First-principles data

Compound  Space group  Case  experiment  Method  Remark  Result
FeCoNi  P3m1  -  FeCoNi (alloy, Fm-3m): bulk modulus = 177 GPa (from single-crystal sound velocities)  PBEsol  -  bulk modulus B 205 GPa
B1 niobium carbide (001)  -  13.4-Å-thick slab  NbC (Fm-3m): work function = 3.8 eV  LDA  -  WF 4.02 eV
ZnAs  Pbca  (010) surface, 7.3 Å film  -  PBE  -  CBM depth below vacuum 3.82 eV
Mo3Se2S4  -  sheet  -  PW91  doubtful: it includes the strain energy of another functional's geometry  E$_{mix}$ (reference: MoSe$_{2}$ and MoS$_{2}$ sheets of the same type) -2.406 meV per atom
molybdenum (Mo)  -  (110) slab, 13.4-Å-thick slab  Mo (bcc, Im-3m): mean surface energy = 2.2 J/m²  MACE-MPA-0 (machine-learned potential)  -  E$_{surf}$ 2.75 J/m²
hexagonal Ge$_{3}$Si (10$\bar{1}$0)  P6$_{3}$mc, hexagonal  13.7 Å film with H-terminated surfaces  -  PBE  -  CBM depth below vacuum 3.73 eV
Co2Pd  P-3m1  (11-20) surface, 6.6 Å film  -  LDA  doubtful: it includes the strain energy of another functional's geometry  E$_{surf}$ 2.69 J/m²
cubic TiGa$_{3}$N$_{4}$  Pm$\bar{3}$m, cubic  point defect V$_{Ti}^{×}$, 32-site supercell, all Δμ = 0 relative to the elemental phases  -  PBE  -  ΔE$_{f}$ 2.19 eV
monoclinic Ru$_{2}$GeSi (001)  P2$_{1}$, monoclinic  9.7-Å-thick slab  bulk RuSi0.5Ge0.5 (alloy, P213): band gap = 0.2 eV (electrical transport)  HSE06  -  calculated E$_{g}$^dir 0.556 eV
orthorhombic K$_{3}$Na$_{2}$Cl$_{5}$ (010)  Immm, orthorhombic  6.1-Å-thick slab  -  LDA  doubtful: it includes the strain energy of another functional's geometry  E$_{surf}$ 0.21 J/m²
orthorhombic Sc$_{2}$AlAs$_{3}$ (001)  Immm, orthorhombic  11.5-Å-thick slab  -  PBEsol  doubtful: it includes the strain energy of another functional's geometry  E$_{surf}$ 1.21 J/m²
rhombohedral Al$_{5}$PAs$_{4}$ (11$\bar{2}$0)  R3m, rhombohedral  4.0-Å-thick slab  -  HSE03  -  CBM depth below vacuum 3.57 eV
Mg2ZnO3  Immm  (010) surface, 8.5 Å film  -  PBEsol+D3(BJ)  -  ionization potential (IP) 4.93 eV
orthorhombic ZrTiN  Pmn2$_{1}$, orthorhombic  point defect Ti$_{Zr}^{×}$, 24-atom simulation cell  -  r²SCAN+rVV10  -  average DOS within approximately ±0.4 eV of the Fermi level 0.490 states/eV per atom
trigonal ScAlN$_{2}$  P3m1, trigonal  point defect Cu$_{i}^{×}$, 36-atom simulation cell  -  r2SCAN  -  largest atomic spin magnetic moment 0.056 μB
orthorhombic WCTe  Cmc2$_{1}$, orthorhombic  ultrathin sheet, 2-layer slab  -  PBE+D3(BJ)  -  average DOS within approximately ±0.2 eV of the Fermi level 0.464 states/eV per atom
Ta5Nb  P2/m  (100) surface, 8.5 Å film  -  r2SCAN  -  average DOS within approximately ±0.2 eV of the Fermi level 1.236 states/eV per atom
CdO  F-43m  (110) surface, 14.6 Å film  -  PBE+D3(BJ)  -  ionization potential (IP) 5.66 eV
4H-zinc sulfide  P6$_{3}$mc, hexagonal  point defect P$_{S}$ (site 2 of 2), substituted fraction x = 1/16  undoped ZnS (4H, P63mc): band gap = 3.85 eV  PW91  doubtful: the moment doesn't fit the electron count, so bands are partly filled on this k-mesh  calculated width of the largest electronic gap close to E$_{F}$ 1.831 eV; calculated HOMO-LUMO energy gap ΔE$_{HL}$ 0.000 eV
C40 NbSi2  P6422  -  formation enthalpy = -32.1 kcal/mol (298 K)  PBEsol  -  formation energy -0.66 eV per atom
rhombohedral Hf$_{2}$PtNiSn$_{2}$ (11$\bar{2}$0)  R3m, rhombohedral  8.7-Å-thick slab  -  r2SCAN  doubtful: it includes the strain energy of another functional's geometry  E$_{surf}$ 2.00 J/m²
Au3Bi3In2Sn  P3m1  -  -  PBE  -  cell parameter a 4.819 angstrom; lattice constant c 12.27 angstrom; ρ$_{calc}$ 10.54 g/cc; mean nearest-neighbor separation 2.931 angstrom; average bond length from Bi to its 10 closest atoms 3.320 angstrom
trigonal InGaSe$_{2}$  P3m1, trigonal  ultrathin sheet, 3-layer slab  -  PBEsol+D3  doubtful  ionization potential (IP) 5.13 eV
trigonal In$_{3}$As$_{2}$Sb  P3m1, trigonal  point defect V$_{Sb}^{×}$, 24-atom simulation cell  -  LDA  -  calculated HOMO-LUMO energy gap ΔE$_{HL}$ 0.000 eV